Within MACE-MPA-0 (machine-learned potential), a sheet of TaSTe in #160 (1 ML) (remark: doubtful: it includes the strain energy of another functional's geometry) is found to have an E_form of -0.67 eV per atom. Within r2SCAN+D3(BJ), a sheet of brucite MgH2O2 in P-3m1 (3 layers) is found to have a harmonic mean of the directional hole effective masses of 1.044 m_0. Ti2CO6 in #21 was studied in PBE (remark: doubtful: the cell and its end members may not have kept one structure), where its excess enthalpy over a mechanical mixture of P6222 TiO2 and P6222 CO2 equals -110.3 meV per atom. Within PBEsol, cubic perovskite CsPbF3 is found to have an incompressibility of 49 GPa. CdAs2O6 (11-20) in #162 (t_film = 4.9 Å) was studied in PBEsol, where its mean distance to the closest neighbouring atom equals 1.799 Å, its geometric slab thickness excluding atomic radii equals 4.267 Å and its smallest interatomic separation equals 1.683 Å. A neutral As vacancy (site 1 of 4) in Ga2Al3As4Sb in Cm (30-atom cell, from the pure elements) was studied in r2SCAN (remark: doubtful: it includes the strain energy of another functional's geometry), where its ΔEf equals 3.91 eV. The (110) surface of rock-salt CsCl in Fm-3m (22.5 Å film) was studied in HSE06+D3(BJ), where its CBM depth below vacuum equals 1.07 eV. B2NP (11-20) in #160 (t_film = 13.0 Å) was studied in PW91 (remark: doubtful: it includes the strain energy of another functional's geometry), where its surface energy per unit area equals 0.37 J/m2. CoAl4 in R-3m was studied in MEAM (force field), where its incompressibility equals 105 GPa. Neutral In on the P site in In3AlGa2P3As3 in #157 (36-atom host supercell, chemical potentials taken from the elemental phases) was studied in PET-OMat-S+D3(BJ) (machine-learned potential), where its ΔEf equals 2.26 eV. C on the N site in Sr2NBr in #166 (1/7 substitution) was studied in r2SCAN, where its ΔE_sub equals 3.63 eV. Within PBEsol, a (111) film of Ni3Fe (thickness ~8 Å, Pd replacing the outermost Ni atoms) is found to have a largest local spin magnetic moment μ_spin of 2.931 μB. LaLuRh6B4 in #191 was studied in optB88-vdW, where its density of states within about 0.4 eV of the Fermi energy equals 0.385 states/eV per atom. Within PBEsol, HfMn3Fe3SiGe5 in #3 is found to have a V/N of 13.1 Å^3/atom. Within SCAN, ordered YSc0.5In0.5N2 (110) in #99 (t_film = 4.7 Å) is found to have a CBM depth below vacuum of 2.33 eV. Within optB88-vdW, La2Sn (10-10) in #194 (t_film = 19.7 Å) (remark: doubtful: it includes the strain energy of another functional's geometry) is found to have a surface energy per unit area of 1.02 J/m2. FeCo3PtNi3 in #115 was studied in PBEsol, where its magnetic moment per atom equals 1.27 μB per atom. Within MACE-MPA-0 (machine-learned potential), ordered Hf0.5Zr0.5SiO4 in #82 is found to have a V/N of 10.1 Å^3/atom. Within PBE, In on the Al site (next to 1 Cu and 6 Pt) in Pt3CuAl4 in #146 (1/16 substitution) is found to have a density of states within about 0.4 eV of the Fermi energy of 0.214 states/eV per atom. K6Cl5Br in #12 was studied in PBE (remark: doubtful: it includes the strain energy of another functional's geometry), where its E_form equals -1.96 eV per atom. Cs4HFI2 in Cmmm was studied in WC, where its theoretical band gap equals 2.90 eV. Within MACE-MPA-0 (machine-learned potential), neutral Li on the Mg site in Li3Mg3Hg2 in #187 (24-atom host supercell, chemical potentials taken from the elemental phases) is found to have a ΔEf of -0.21 eV. ordered Sc0.5Al0.25Ga0.25N in #8 was studied in PET-MAD-S 1.6 (machine-learned potential), where its isotropic aggregate VS equals 5.381 km s⁻¹ and its Debye temperature (elastic) equals 819.0 K. In2Al5GaAs8 in Imm2 was studied in SCAN (remark: doubtful: it includes the strain energy of another functional's geometry), where its E_form equals -0.49 eV per atom. alpha-cristobalite SiO2 was studied in MACE-MPA-0+D3(BJ) (machine-learned potential), where its V/N equals 14.0 Å^3/atom. Measurements on it find a volume of 14.36 Å³/atom (301 K, diffraction). Within LDA, B on the Si site (site 2 of 2) in ordered Sn0.25Ge0.25Si0.5O2 in #1 (1/4 substitution) is found to have a theoretical maximum bandgap in the neighbourhood of the Fermi energy of 2.622 eV and a theoretical electronic gap between occupied and empty levels of 0.259 eV. ordered Mg0.5Cd0.5Cu2SiSe4 in #6 was studied in PBEsol, where its mass density equals 5.131 g/cc, its mean distance to the closest neighbouring atom equals 2.361 Å, its lattice parameter along the a axis equals 6.503 Å, its unit-cell parameter b equals 7.956 Å, its c-axis length equals 6.747 Å and its β (conventional cell) equals 90.00 °. Within LDA, In on the Ge site in ZrGeO4 in #125 (1/4 substitution) (remark: doubtful: it includes the strain energy of another functional's geometry) is found to have a ΔE_sub of 3.00 eV. CoNiGeSi in Pmc21 was studied in PBEsol, where its E_form equals -0.44 eV per atom. Within PET-OMat-S (machine-learned potential), ordered Hf0.5Zr0.5N (11-20) in #187 (t_film = 4.7 Å) is found to have a surface energy per unit area of 2.00 J/m2. LiPbOI in C2/m was studied in r2SCAN+rVV10, where its theoretical min. direct gap equals 2.848 eV. Within PBEsol, MgSiN2 (11-20) in #156 (t_film = 7.7 Å) is found to have a VBM depth below vacuum of 4.80 eV.